Computed values

Formula & Space group & Case & Functional & Calculated energy band gap [eV] & measured \\
\hline
β-NaFeO2-type MgSiN$_2$ & - & - & AM05 & 4.2 & band gap = 5.6 eV (wurtzite-type superstructure, orthorhombic, powder, X-ray absorption and emission spectroscopy) \\
TaMo2S2Se4 & P3m1 & - & HISS+SOC & 0.0 & - \\
Mo$_2$Si & I4/mmm & - & WC & 0.0 & - \\
AuS$_2$Cl & C222$_1$ & - & rVV10 & 0.9 & - \\
CaSc$_2$B$_2$O$_7$ & R32 & 2 GPa & HSE06 hybrid DFT & 6.2 & - \\
BN & Fmm2 & - & DD-RSH-CAM & 5.9 & BN (phase not stated): band gap = 5.9 eV (298 K) \\
Nb$_2$Hf$_2$GeSi & P4mm & in the Nb$_2$Ti$_2$GeSi lattice & DFT (PBEsol) & 0.0 & - \\
cubic perovskite CsCdCl$_3$ & - & (001) biaxial strain, ε$_∥$ = +4.5%, ε$_⊥$ = 0 & r2SCAN meta-GGA & 2.2 & unstrained CsCdCl3 (P63/mmc): optical gap = 4.75 eV (optical absorption) \\